Q: What does BEEF-vdW give for B1 sodium iodide (remark: without LO-TO splitting)?
A: The highest Γ-point phonon frequency is 110 cm-1.
Measurements on NaI (Fm-3m) find a highest zone-centre phonon of 115 cm⁻¹ (film, far-infrared transmission).